DFT results

Crystal  Symmetry  Case  Theory  Remark  Computed bandgap [eV]  lab value
Co2 Cu1 Ta2 V1  C2/m  -  HSEsol  -  0.00  -
Nb1 Si2 Ta3  Fmm2  -  HSE  -  0.00  -
Br6 Pd1 Sr1  R-3  -  evGW0@PBEsol  -  2.48  -
cobalt monoboride (CoB)  Pnma  biaxial ε∥ = -3%, (010) plane  HSEsol  -  0.00  unstrained CoB (Pnma): band gap = 0 eV (a metal, no gap)
Zr3S2SeTe3  Cm  at 6 GPa  HSE06+D3(BJ)  -  0.00  -
B2 PdAl  Pm-3m  +2.25% shear strain between [110] and [001]  HSEsol  -  0.00  -
Hf1 Zr4  Immm  -  DFT-LDA  -  0.00  -
La1 Si1 Zn1  P4/nmm  lattice fixed to that of LaZnAl  r²SCAN  -  0.00  -
NiCuN  P4/nmm  at 12 GPa  DFT-LDA  -  0.00  -
Gd1 O12 Sc5 Te1  P1  -  HISS  -  6.47  -
Mo1 Se8 Ti1 W2  Pmm2  applied [010]–[100] shear of +1.5%  r2SCAN+rVV10  -  0.00  -
Ba1 Cu1 La1 Se3  Cmcm  lattice fixed to that of BaYCuSe3  HSE  -  1.88  -
Fe1 Rh2 Sc3  P4/mmm  -  HSE  -  0.00  -
Ag2 Ga2 S1 Se1 Te2  C2  -  DSH  -  1.75  -
Cu1 In1  P63/mmc  at 20 GPa  DFT-LDA  -  0.00  -
PtCoSi  P4/nmm  -  vdW-DF-cx  -  0.00  -
C2 Ga1 In1 Mn6  Fm-3m  under uniaxial strain of +2% in the [001] direction, other dimensions fixed  AM05  -  0.00  -
In1 N1 Sc2 Zn1  P4/mmm  lattice fixed to that of MgSc2InN  GGA-PBEsol  -  0.00  -
Ca1 In1 N1 Sr2  P4/mmm  -  WC  -  0.00  -
As3 P1 Te6  Pm  -  rSCAN  doubtful: the gap is so narrow that the bands may be crossed or inverted  0.11  -
Cd4 S4 Se1 Zn1  R3m  ε_biax = +3.6% in the (0001) plane, all other strains zero  AK13  -  2.42  -
Cd3 O4 Zn1  P-43m  ε_biax = +1% in the (110) plane, all other strains zero  HSE  -  1.20  unstrained Cd3 O4 Zn1 (alloy, Fm-3m): optical gap = 2.8 eV
HfCdZn  P4/nmm  -  revTPSS  -  0.00  -
WMo2S2Se4  Cm  +1.2% uniaxial strain along [010]  HISS+SOC  -  1.42  -
Nb2 Ni1 Ru1 Sn2  I-42d  -  HSE  -  0.58  -
Ba2Y2Ag2SeS5  Cm  on the lattice of Ba2La2Ag2SeS5  DD-RSH-CAM  -  2.69  -
Ge1 Hg1 S1  P3m1  biaxial ε∥ = -2.4%, (0001) plane  HSE  -  0.66  -
Au2 Ba1 Sn2  I4/mmm  applied [110]–[001] shear of +3%  HSE  -  0.00  -
Al1 In1 S2  P-1  -  HSE  -  0.85  -
Au1 Zn4 Zr1  P6/mmm  biaxial ε∥ = -0.8%, (11-20) plane  HSE12s+SOC  -  0.00  -
Al2 As1 In1 P2  I-4m2  ε_biax = -4.5% in the (110) plane, all other strains zero  GW (G0W0 from r2SCAN)  -  1.87  -
Pt2SSe3  Cm  at 2 GPa  r2SCAN+D3(BJ)  -  0.00  -